[GGA-PBE] KZn4B3O9 (space group P2/c, #13): lattice parameter a = 7.031 Å, lattice constant b = 5.047 Å, length of lattice vector c = 12.783 Å, β = 94.11 °
[MACE-MPA-0 (a learned potential that was trained on PBE), at its own relaxed structure and not DFT's] LaIr3 (space group R-3m): E_f = -0.54 eV atom⁻¹
[HSEsol] Th2S3 (space group Pnma, #62): theoretical bandgap energy = 0.00 eV
[GGA-PBEsol] perovskite CoRbF3: static εr = 7.8; vs experiment: static permittivity 6.32 (infrared reflectivity fit)
[SCAN] Sc5Ge3 (space group P6_3/mcm, #193): lattice parameter a = 7.914 Å, length of lattice vector c = 5.870 Å; vs experiment: a = 7.94, c = 5.88 Å (hexagonal)
[GGA-PBE] rutile NiF2 (space group P4_2/mnm, #136): E_f = -1.71 eV atom⁻¹; vs experiment: formation enthalpy -651.5 kJ/mol, or -2.251 eV/atom (298 K)
[RPBE] xenotime-type LuPO4: bulk modulus = 123 GPa; vs experiment: bulk modulus 169.3 GPa (Hill average of elastic constants measured by Brillouin scattering)
[r²SCAN] orthorhombic FeLuO3: lattice parameter a = 5.564 Å, lattice constant b = 7.556 Å, length of lattice vector c = 5.195 Å; vs experiment: a = 5.215, b = 5.554, c = 7.564 Å (orthorhombic perovskite, Pbnm setting, powder XRD, on the paper's own axes)